First-principles data

Sr3SnSe4 in #65 by PET-OMAD-S (machine-learned potential) → shear modulus (Hill average) 26.79 GPa, Young's modulus (Hill average) 67.35 GPa, Poisson's ratio (Hill average) 0.257, longitudinal speed of sound in a polycrystal 4.057 km/s, transverse speed of sound in a polycrystal 2.320 km/s, elastic Debye temperature 249.5 K
LiBeAs in #186 by PET-OMAD-S (machine-learned potential) → shear modulus (Hill average) 59.63 GPa, Young's modulus (Hill average) 138.0 GPa, elastic constant C11 154.9 GPa, elastic constant C12 45.17 GPa, elastic constant C13 17.72 GPa, elastic constant C33 138.2 GPa
BaSrPdAg in #38 by SevenNet-l3i5 (machine-learned potential) → shear modulus (Hill average) 11.35 GPa, Young's modulus (Hill average) 30.34 GPa, Poisson's ratio (Hill average) 0.337, longitudinal speed of sound in a polycrystal 2.849 km/s, transverse speed of sound in a polycrystal 1.413 km/s, elastic Debye temperature 148.6 K
AgCu2AsS4 in #31 by PBEsol → shear modulus (Hill average) 27.47 GPa, Young's modulus (Hill average) 73.75 GPa, highest zone-centre vibration of the computed cell 358.1 cm⁻¹, Poisson's ratio (Hill average) 0.343, longitudinal speed of sound in a polycrystal 4.886 km/s, transverse speed of sound in a polycrystal 2.391 km/s
NbCoPb in #216 by PET-OMat-S (machine-learned potential) → shear modulus (Hill average) 54.62 GPa, Young's modulus (Hill average) 143.8 GPa, elastic constant C11 238.7 GPa, elastic constant C12 75.84 GPa, elastic constant C44 41.59 GPa, Poisson's ratio (Hill average) 0.316
Ca2AsP3N8 in P1 by PBEsol → shear modulus (Hill average) 55.52 GPa, Young's modulus (Hill average) 140.0 GPa, highest zone-centre vibration of the computed cell 1179 cm⁻¹, energy of mixing from CaP2N4 and CaAs2N4 in the Cc structure 8.759 meV/atom, Poisson's ratio (Hill average) 0.261, longitudinal speed of sound in a polycrystal 6.970 km/s
TaNbCN in #44 by MACE-MPA-0 (machine-learned potential) → shear modulus (Hill average) 126.7 GPa, Young's modulus (Hill average) 338.2 GPa, Poisson's ratio (Hill average) 0.335, longitudinal speed of sound in a polycrystal 6.810 km/s, transverse speed of sound in a polycrystal 3.393 km/s, elastic Debye temperature 504.9 K
ScVO4 in #63 by PBEsol → shear modulus (Hill average) 47.40 GPa, Young's modulus (Hill average) 120.5 GPa, Poisson's ratio (Hill average) 0.271, longitudinal speed of sound in a polycrystal 6.634 km/s, transverse speed of sound in a polycrystal 3.719 km/s
MgCd4S2Te3 in #160 by PBEsol → shear modulus (Hill average) 14.30 GPa, Young's modulus (Hill average) 38.84 GPa, elastic constant C11 67.84 GPa, elastic constant C12 34.75 GPa, elastic constant C13 32.08 GPa, elastic constant C33 76.09 GPa
MoCu3Al2 in #123 by PET-OMat-S (machine-learned potential) → shear modulus (Hill average) 45.35 GPa, Young's modulus (Hill average) 123.3 GPa, elastic constant C11 207.3 GPa, elastic constant C12 104.1 GPa, elastic constant C13 141.9 GPa, elastic constant C33 143.9 GPa
NaLiBe2As2 in P-3m1 by PET-OMAD-S (machine-learned potential) → shear modulus (Hill average) 37.09 GPa, Young's modulus (Hill average) 89.22 GPa, elastic constant C11 167.1 GPa, elastic constant C12 40.38 GPa, elastic constant C13 12.02 GPa, elastic constant C33 57.11 GPa
CdSnBiSb in I212121 by PET-OMAD-S (machine-learned potential) → shear modulus (Hill average) 13.99 GPa, Young's modulus (Hill average) 37.37 GPa, Poisson's ratio (Hill average) 0.335, longitudinal speed of sound in a polycrystal 2.937 km/s, transverse speed of sound in a polycrystal 1.462 km/s, elastic Debye temperature 148.4 K
wurtzite GaN in P63mc by PBEsol → shear modulus (Hill average) 108.2 GPa, Young's modulus (Hill average) 272.4 GPa, elastic constant C11 346.1 GPa, elastic constant C12 127.3 GPa, elastic constant C13 91.64 GPa; vs experiment: shear modulus = 123 GPa (isotropic average of measured elastic constants), Young's modulus = 295 GPa (nanoindentation), C11 = 390 GPa (wurtzite, single crystal, bulk), C12 = 145 GPa (wurtzite), C13 = 106 GPa (wurtzite)
Mg2CdZnSe4 in #25 by PET-MAD-S 1.6 (machine-learned potential) → shear modulus (Hill average) 19.61 GPa, Young's modulus (Hill average) 52.10 GPa, highest zone-centre vibration of the computed cell 296.7 cm⁻¹, Poisson's ratio (Hill average) 0.328, longitudinal speed of sound in a polycrystal 4.204 km/s, transverse speed of sound in a polycrystal 2.125 km/s
Mg2CdZnS4 in #156 by PET-OMat-S (machine-learned potential) → shear modulus (Hill average) 20.63 GPa, Young's modulus (Hill average) 55.21 GPa, elastic constant C11 84.70 GPa, elastic constant C12 44.46 GPa, elastic constant C13 39.16 GPa, elastic constant C33 96.51 GPa
SnSi4GeC4 in #8 by PET-MAD-S 1.6 (machine-learned potential) → shear modulus (Hill average) 120.2 GPa, Young's modulus (Hill average) 289.6 GPa, highest zone-centre vibration of the computed cell 822.1 cm⁻¹, energy of mixing from SnSi4Ge5 and SnSi4C5 in the Imm2 structure 205.8 meV/atom, Poisson's ratio (Hill average) 0.205, Vickers hardness (empirical estimate) 18.15 GPa